According to r²SCAN+SOC, VZn2Al (P4/mmm) (lattice parameters set to NbZn2Al values) has a calculated VBM–CBM gap of 0.00 eV.

According to PBEsol, MnP-type iridium monosilicide has a near-Fermi-level density of states (DOS, window half-width ≈ 0.4 eV) of 0.391 states/eV per atom.

According to EAM (force field), Au5Pb (R32) has a mean atomic volume of 19.1 A^3/atom.

At the N12 level, NbIr (P4/mmm) (+1.6% biaxial strain in the (110) plane) shows a near-Fermi-level density of states (DOS, window half-width ≈ 0.2 eV) of 0.855 states/eV per atom, a Fermi velocity averaged over the Fermi surface of 5.987 10⁵ m/s, an E_strain of 6.349 meV atom⁻¹ and a mean in-plane stress (negative in compression) of 4.112 GPa.

At the PET-OMat-S (machine-learned potential) level, Ba2CaCl6 (P-62m) shows a formation energy from the elements of -2.64 eV per atom.

At the r²SCAN+D3(BJ) level, Ti3S5Se (Cm) shows a D_calc of 3.612 g/cm³, an average nearest-neighbor distance of 2.414 Å, a lattice parameter a of 12.98 Å, a unit-cell edge length b of 3.424 Å, a cell parameter along the c axis of 8.284 Å and a β (conventional cell) of 107.1 degrees.

According to optB88-vdW, AlB4N3P2 (Imm2) has a formation energy from the elements of -0.41 eV per atom.

At the WC level, PbV2O6 (C222) (remark: doubtful: it includes the strain energy of another functional's geometry) shows a formation energy from the elements of -2.08 eV per atom. As measured, PbV2O6 (Pnma) has a formation enthalpy of -1842 kJ/mol (room-temperature solution calorimetry).